Computed values

With rVV10, we obtain for AuAlClBr3 (space group P1) (remark: without LO-TO splitting) a top optical phonon of 481 cm-1.
Calculations on ScZrSi (space group P4/nmm) with GGA-PBEsol (remark: without LO-TO splitting) yield a top optical phonon of 314 cm-1.
With rVV10, we obtain for CuGeO3 (space group C2/m) (remark: not the ground state; without LO-TO splitting) a top optical phonon of 730 cm-1. Experimentally, CuGeO3 (orthorhombic, non-dimerized, Pmma) has a highest zone-centre phonon of 890.9 cm⁻¹ (single crystal, inelastic neutron scattering).
With PET-OMat-S (machine-learned potential), we obtain for Hf4NbC5 (space group I4/m) (remark: without LO-TO splitting) a top optical phonon of 622 cm-1.
Calculations on monoclinic ordered Zr0.5Ti0.5SeTe (space group P2/m, no. 10) with LDA (remark: without LO-TO splitting) yield a top optical phonon of 268 cm-1.
With GGA-PBEsol, we obtain for AgSbSe3 (space group C2/m) (remark: without LO-TO splitting) a top optical phonon of 268 cm-1.
With MACE-MPA-0 (machine-learned potential), we obtain for orthorhombic RuCoNi (space group Pmm2, no. 25) (remark: without LO-TO splitting) a top optical phonon of 229 cm-1.
With GGA-PBEsol, we obtain for triclinic ordered PbSnS1.5Te0.5 (space group P-1, no. 2) (remark: doubtful: it relaxed to a cell whose proportions differ from the given one's by over 8%; without LO-TO splitting) a top optical phonon of 195 cm-1.
With GGA-PBEsol, we obtain for YSc2N3 (space group P4/nmm) (remark: without LO-TO splitting) a top optical phonon of 629 cm-1.
With SevenNet-0 (machine-learned potential), we obtain for orthorhombic CaPdNiAl5 (space group Imm2, no. 44) (remark: without LO-TO splitting) a top optical phonon of 412 cm-1.
With LDA, we obtain for rhombohedral GaSnTe (space group R-3m, no. 166) (remark: without LO-TO splitting) a top optical phonon of 244 cm-1.
With GGA-PBEsol, we obtain for cubic ZrRuRhGa (space group F-43m, no. 216) (remark: without LO-TO splitting) a top optical phonon of 215 cm-1.
With PET-OMat-S (machine-learned potential), we obtain for trigonal ScTlGeCl6 (space group P312, no. 149) (remark: without LO-TO splitting) a top optical phonon of 279 cm-1.
With PET-MAD-S 1.6 (machine-learned potential), we obtain for ZrPd5Ag2 (space group I4/mmm) (remark: without LO-TO splitting) a top optical phonon of 197 cm-1.
Calculations on trigonal RaCa2Sb2 (space group P-3m1, no. 164) with GGA-PBEsol (remark: without LO-TO splitting) yield a top optical phonon of 180 cm-1.
With GGA-PBEsol, we obtain for orthorhombic BaSr3Pd (space group Cmc2_1, no. 36) (remark: without LO-TO splitting) a top optical phonon of 134 cm-1.
Calculations on tetragonal Zr5Ti4Ir4 (space group I4/m, no. 87) with GGA-PBEsol (remark: without LO-TO splitting) yield a top optical phonon of 302 cm-1.
With PET-OMat-S (machine-learned potential), we obtain for NiCuF6 (space group R-3) (remark: without LO-TO splitting) a top optical phonon of 505 cm-1.
Calculations on rhombohedral PtPdNi2 (space group R-3m, no. 166) with EAM (force field) (remark: without LO-TO splitting) yield a top optical phonon of 258 cm-1.
With EAM (force field), we obtain for tetragonal Ag7Cu3 (space group P4mm, no. 99) (remark: without LO-TO splitting) a top optical phonon of 215 cm-1.
With GGA-PBEsol, we obtain for KInS (space group Cmcm) (remark: without LO-TO splitting) a top optical phonon of 264 cm-1.
With MACE-MPA-0 (machine-learned potential), we obtain for trigonal InGeGaTe3 (space group P3m1, no. 156) (remark: without LO-TO splitting) a top optical phonon of 134 cm-1.
With PET-OMat-S (machine-learned potential), we obtain for Cd2Zn2S3Te (space group R3m) (remark: without LO-TO splitting) a top optical phonon of 314 cm-1.
Calculations on triclinic Ni2SeTe2 (space group P-1, no. 2) with PET-OMat-S (machine-learned potential) (remark: without LO-TO splitting) yield a top optical phonon of 234 cm-1.
Calculations on trigonal Li2SrSe2 (space group P-3m1, no. 164) with MACE-MPA-0 (machine-learned potential) (remark: without LO-TO splitting) yield a top optical phonon of 344 cm-1.
With GGA-PBEsol, we obtain for tetragonal TiNb2Si2 (space group P4/mbm, no. 127) (remark: without LO-TO splitting) a top optical phonon of 486 cm-1.
Calculations on orthorhombic Mg3RhGa2 (space group Immm, no. 71) with GGA-PBEsol (remark: without LO-TO splitting) yield a top optical phonon of 300 cm-1.
With GGA-PBEsol, we obtain for MgYGe (space group I4/mmm) (remark: without LO-TO splitting) a top optical phonon of 300 cm-1.
With PET-MAD-S 1.6 (machine-learned potential), we obtain for LaCu2P2 (space group P4/nmm) (remark: without LO-TO splitting) a top optical phonon of 306 cm-1.
With GGA-PBEsol, we obtain for Co2Pt2Ni5 (space group C2/m) (remark: without LO-TO splitting) a top optical phonon of 263 cm-1.
With SevenNet-l3i5 (machine-learned potential), we obtain for tetragonal AgCu2Zn3 (space group P4/mmm, no. 123) (remark: doubtful: it relaxed to a cell whose proportions differ from the given one's by over 8%; without LO-TO splitting) a top optical phonon of 200 cm-1.
Calculations on rhombohedral ordered K0.8Na0.2At (space group R-3m, no. 166) with GGA-PBEsol (remark: without LO-TO splitting) yield a top optical phonon of 137 cm-1.